TaAs [I4₁md, tetragonal], W_As, dopant: W, 25%
functional: DFT (r2SCAN)
calculated HOMO-LUMO energy gap ΔEHL: 0.000 eV

α-UH₂O₄, Pu_U, substitution level 1/8
functional: hybrid DFT (HSE06)
calculated HOMO-LUMO energy gap ΔEHL: 2.853 eV
net spin magnetic moment per cell: 2 μ_B
maximum atom-resolved spin moment: 1.691 μ_B

Al₂B₆N₅P₃ [P3m1, trigonal]
functional: DFT (PBEsol)
calculated HOMO-LUMO energy gap ΔEHL: 0.000 eV

Rb₂NaAs [P6₃/mmc, hexagonal], Ge_As, substitution level 1/8
functional: DFT (r2SCAN)
calculated HOMO-LUMO energy gap ΔEHL: 0.058 eV

AgNi2IO6 [R3]
functional: MS0
calculated HOMO-LUMO energy gap ΔEHL: 0.072 eV

Ge₅Si₁₁ [Cm, monoclinic], V_Ge[0] (site 4 of 5), cell size N_atoms = 32
functional: DFT (r2SCAN)
calculated HOMO-LUMO energy gap ΔEHL: 0.000 eV

Sn₄Ge₃Si₅ [Pm, monoclinic], Siᵢ[0], cell size N_atoms = 24
functional: hybrid DFT (HSE06)
calculated HOMO-LUMO energy gap ΔEHL: 0.128 eV

SnGe₁₂Si₃ [P3m1, trigonal], V_Si[0] (site 3 of 3), cell size N_atoms = 64
functional: SG4
calculated HOMO-LUMO energy gap ΔEHL: 0.000 eV

InAl₄PAs₄ [R3m, rhombohedral], Ge_As (site 3 of 4), substitution level 1/16
functional: hybrid DFT (HSE06)
calculated HOMO-LUMO energy gap ΔEHL: 0.000 eV

In₄NPAs₂ [Pm, monoclinic], Sb_P, substitution level 1/4
functional: BLYP
calculated HOMO-LUMO energy gap ΔEHL: 0.000 eV

AgIn₃Sb₂Te₂ [P4̄m2, tetragonal], Bi_Te, dopant: Bi, 12.5%
functional: hybrid DFT (HSE06)
calculated HOMO-LUMO energy gap ΔEHL: 0.000 eV

dolerophanite (Cu₂SO₅)
functional: hybrid DFT (HSE06)
calculated HOMO-LUMO energy gap ΔEHL: 3.050 eV
maximum atom-resolved spin moment: 0.778 μ_B
measured: ordered moment 0.86 μB (monoclinic dolerophanite, for Cu, 1.5 K, neutron powder diffraction)

rutile TiO2 [P42/mnm], Sr substituting for Ti, 1 in 16
functional: HISS
calculated HOMO-LUMO energy gap ΔEHL: 0.669 eV
maximum atom-resolved spin moment: 0.809 μ_B

MgCu₂SiS₄ [Pmn2₁, orthorhombic], Sb_Si, substitution level 1/4
functional: DD-RSH-CAM
calculated HOMO-LUMO energy gap ΔEHL: 1.221 eV
net spin magnetic moment per cell: 1 μ_B
maximum atom-resolved spin moment: 0.201 μ_B

Cu₃Nb₂O₈ [P1̄, triclinic], W_Nb, substitution level 1/4
functional: hybrid DFT (HSE06)
remark: not the ground state
calculated HOMO-LUMO energy gap ΔEHL: 0.000 eV
net spin magnetic moment per cell: 5 μ_B
maximum atom-resolved spin moment: 0.747 μ_B

ZrSn3Se8 [P-1], Bi substituting for Sn (site 1 of 2), 1 in 6
functional: DFT (r2SCAN)
calculated HOMO-LUMO energy gap ΔEHL: 0.000 eV

In3GaP2As2 [Fmm2], Sn substituting for As, 1 in 8
functional: hybrid DFT (HSE06)
calculated HOMO-LUMO energy gap ΔEHL: 0.000 eV

Si35C33O2 [P3], far pair
functional: hybrid DFT (HSE06)
remark: doubtful
calculated HOMO-LUMO energy gap ΔEHL: 0.000 eV

SrZnBiSb [C2/m], neutral Sb-on-Bi antisite, 32-atom cell
functional: DFT (r2SCAN)
calculated HOMO-LUMO energy gap ΔEHL: 0.000 eV

Ga3Al3P4As2 [Pm], neutral Ga vacancy (next to 4 P), 24-atom cell
functional: DFT (r2SCAN)
calculated HOMO-LUMO energy gap ΔEHL: 0.000 eV

Ga₃N₂As [P6₃mc, hexagonal], V_Ga[0] (next to 3 N), cell size N_atoms = 48
functional: hybrid DFT (HSE06)
calculated HOMO-LUMO energy gap ΔEHL: 0.000 eV

CsAlCl₄ [Pnma, orthorhombic], V_Cl[0] (site 1 of 3), cell size N_atoms = 24
functional: evGW0@r2SCAN
calculated HOMO-LUMO energy gap ΔEHL: 4.436 eV

CsSn₂Br₅ [Fmmm, orthorhombic], V_Br[0] (4-fold site), cell size N_atoms = 32
functional: hybrid DFT (HSE06)
calculated HOMO-LUMO energy gap ΔEHL: 0.000 eV
maximum atom-resolved spin moment: 0.165 μ_B

Ga₆AlBAs₈ [Pm, monoclinic], Hᵢ[0], cell size N_atoms = 32
functional: sX-LDA
remark: doubtful: a missing or small moment may come from starting with too little spin, or none
calculated HOMO-LUMO energy gap ΔEHL: 0.000 eV
net spin magnetic moment per cell: 0.000 μ_B
maximum atom-resolved spin moment: 0.000 μ_B